| Formula | Symmetry | System | Functional | Remark | Result | experimental value |
|---|---|---|---|---|---|---|
| hexagonal yttrium indium oxide | #185 | - | HSE12s | - | calculated largest gap near E_F 3.900 eV; calculated occupied-unoccupied gap 3.900 eV | band gap = 3.8 eV (powder, diffuse reflectance edge) |
| Nb4VRu | P4/mmm | (110) surface, 11.2 Å film | PET-OMat-S (machine-learned potential) | - | surface energy γ 2.17 J m-2 | - |
| ScPd | - | (110) film, about 9 Å thick, with Hf for the outermost Sc | mBEEF | - | calculated band gap 0.00 eV | - |
| WIr₈ | #139 | - | PET-MAD-S 1.6 (machine-learned potential) | - | K_0 277 GPa | - |
| RaSrHfSnO₆ | #216 | Bi_Hf, on 1 of 4 sublattice sites | r2SCAN | - | unit-cell parameter a 8.341 angstrom; avg. dopant–NN distance (6 neighbors) 2.159 angstrom; change in average atomic volume 2.120 % | - |
| ordered PbS₀.₃₇₅Se₀.₃₇₅Te₀.₂₅ | #6 | - | DD-RSH-CAM | doubtful: the cell's symmetry or starting geometry may have kept it from a lower structure | calculated largest gap near E_F 0.697 eV; calculated occupied-unoccupied gap 0.697 eV | - |
| (110) rutile molybdenum dioxide surface | #136 | 6.5 Å thick film | HSE06 | - | density of electronic states g(E) within roughly 0.2 eV on either side of the Fermi level 0.072 states/eV per atom; near-E_F spin polarization 100 %; highest spin moment of any atom 1.316 μ_B | - |
| CaMgSi₂P₄ | #82 | - | r2SCAN | - | hole effective mass m_h* harmonically averaged over directions 0.522 mₑ | - |
| (0001) ScPd₂In₂ surface | #164 | 5.5 Å thick film | r2SCAN | - | mean distance to the closest neighbouring atom 2.789 angstrom; slab thickness between the outermost nuclei 3.709 angstrom; minimum interatomic distance 2.785 angstrom | - |
| Mn₂PdPtTe₈ | #12 | - | BEEF-vdW | - | density of electronic states g(E) within roughly 0.4 eV on either side of the Fermi level 0.556 states/eV per atom; near-E_F spin polarization -23.95 %; highest spin moment of any atom 2.711 μ_B | - |
| SrZnSb2 | P4/nmm | - | PBEsol | doubtful | density of electronic states g(E) within roughly 0.4 eV on either side of the Fermi level 0.183 states/eV per atom | - |
| ordered Sn₀.₇₅Ge₀.₂₅S₀.₂₅Se₁.₇₅ | #8 | 2D form, thickness of 2 layers | HISS | - | calculated direct band gap 1.425 eV; hole effective mass m_h* harmonically averaged over directions 0.305 mₑ | - |
| YAu₂Si₂ | #139 | Ge_Si, on 1 of 10 sublattice sites | HSE06 | - | substitution energy 0.22 eV | - |
| MgRuFeP2 | I-4m2 | - | PBEsol | - | density of electronic states g(E) within roughly 0.4 eV on either side of the Fermi level 0.537 states/eV per atom | - |
| Y₉Al₃S₂O | #164 | - | AM05 | doubtful: it includes the strain energy of another functional's geometry | ΔH_f -1.01 eV atom⁻¹ | - |
| TaMoS₂Te₂ | - | 2D form | TM | doubtful | WF 4.89 eV | - |